Computed values

tetragonal Ba1 F4 Mg1 (P4/mmm) | HSE06@PBE | theoretical energy band gap: 7.11 eV; vs experiment: Ba1 F4 Mg1 (Cmc21): optical gap 9.5 eV (absorption onset from transmission and excitation spectra)
tetragonal ordered Sn0.2Si0.3Ge0.5 (I-4m2), biaxial ε∥ = +3%, (100) plane | LAK | volume per atom: 26.5 Å^3/atom
monoclinic ordered Hf0.5Ti0.5O2 (Pc) | GGA-PBE | static dielectric constant: 26.6; vs experiment: Hf0.5Ti0.5O2 (Pbcn): static permittivity 33.3 (ceramic, quenched (high) form)
C1 Ge1, two-dimensional crystal, uniaxial strain εxx = +0.8%, x ∥ shortest lattice vector | GGA-PBEsol | mean nearest-neighbour distance: 1.869 Å | thickness between the outermost atoms: 0.000 Å | d_min(Ge–first shell): 1.869 Å | distance from Ge to its farthest first-shell neighbor: 1.874 Å | in-plane strain perpendicular to the loading direction: -0.273 %
Pd | GGA-PBEsol | elastic stiffness c44: 78.87 GPa | Voigt-Reuss-Hill Poisson ratio ν_VRH: 0.379 | isotropic aggregate VP: 4.814 km s⁻¹ | transverse wave speed cT in a polycrystalline solid: 2.126 km s⁻¹ | elastic Debye temperature θD: 292.4 K; vs experiment: C44 71.7 GPa (at room temperature, on a single crystal), Poisson's ratio 0.39 (296 K, annealed), longitudinal speed of sound 4.599 km/s (298 K, quasi-isotropic), transverse speed of sound 1900 m/s, or 1.9 km/s (fcc), Debye temperature 274 K (bulk value)
tetragonal Al1 Fe1 La2 O6 (P4/mmm), under 5 GPa pressure | PET-OMat-S (machine-learned potential) | volume per atom: 11.0 Å^3/atom
monoclinic ordered In0.5Al1.5O3 (Cm) | SevenNet-l3i5 (machine-learned potential) | volume per atom: 10.8 Å^3/atom
trigonal Cu2 Ga1 O4 Sc1 (P-3m1) | MACE-MPA-0 (machine-learned potential) | elastic stiffness c44: 25.57 GPa | Voigt-Reuss-Hill Poisson ratio ν_VRH: 0.344 | isotropic aggregate VP: 6.120 km s⁻¹ | transverse wave speed cT in a polycrystalline solid: 2.984 km s⁻¹ | elastic Debye temperature θD: 431.0 K